DFT results

## wolframite-type MgWO4, +1.6% (100) biaxial strain
r²SCAN results
strain energy per atom: 4.309 meV/atom
mean in-plane stress (negative in compression): 4.198 GPa

## θ-Al2O3 (space group C2/m), +3% biaxial strain in the (001) plane
PBEsol results
longest center-to-vertex distance in the O coordination polyhedron: 2.045 angstrom
strain along the (001) plane normal: -1.421 %

## ZrMoPd6 intermetallic (space group Pmm2)
WC results
remark: doubtful: it includes the strain energy of another functional's geometry
ΔE_f: -0.44 eV per atom

## PdNi3Ge2Si2 (space group Pm)
PET-OMat-S (machine-learned potential) results
atomic volume: 13.7 Å^3/atom

## LiSbS2 (space group P4/mmm), at 4 GPa
LDA results
remark: doubtful: it includes the strain energy of another functional's geometry
enthalpy with the Pmmm phase taken as zero: -292.7 meV/atom

## manganese antimonide MnSb (space group P6_3/mmc), input structure in space group P63/mmc
SevenNet-l3i5 (machine-learned potential) results
ΔE_f: -0.04 eV per atom
measured: formation enthalpy -27.2 kJ/mol (hexagonal, 298 K)

## Ruddlesden–Popper Li2SrNb2O7 (space group I4/mmm)
r²SCAN+rVV10 results
atomic volume: 11.6 Å^3/atom
measured: volume 11.76 Å³/atom (diffraction)

## RuNiCo2 intermetallic (space group P4/mmm)
LDA results
near-Fermi-level density of states (DOS, window half-width ≈ 0.2 eV): 1.472 states/eV per atom
avg. Fermi velocity v_F: 2.714 10⁵ m/s
spin polarization P close to the Fermi level: 3.72 %
maximum atom-resolved spin moment: 1.206 μ_B

## scandium gallium aluminum oxide ScGa2AlO6 (space group R3)
SevenNet-l3i5 (machine-learned potential) results
ΔE_f: -2.52 eV per atom

## Ru2CoNi intermetallic (space group P2/m)
WC results
net magnetic moment μ: 0.67 μB/atom

## indium gallium aluminum antimonide InGaAl2Sb4 (space group Cm)
PET-MAD-S 1.6 (machine-learned potential) results
atomic volume: 30.6 Å^3/atom

## Ta2Co3Ag (space group R-3m)
MACE-MPA-0 (machine-learned potential) results
atomic volume: 13.9 Å^3/atom

## InAuSb2 (space group R3m)
PBE results
Debye temperature derived from elastic moduli: 75.54 K

## FeSi-type RuSi, external pressure of 1.5 GPa
PBEsol0 results
remark: doubtful: the step to a band edge, which was taken from another method's bands, may not hold here
theoretical minimum direct band gap: 1.460 eV
measured: RuSi (P213) at ambient pressure: band gap 0.26 eV (electrical transport)

## ScSbSeTe2, sheet, +1% uniaxial strain along a shortest lattice vector, other dimensions held
LDA results
theoretical minimum direct band gap: 0.778 eV

## ZrSiN2O (space group P2_1)
PBE results
low-frequency dielectric constant: 8.6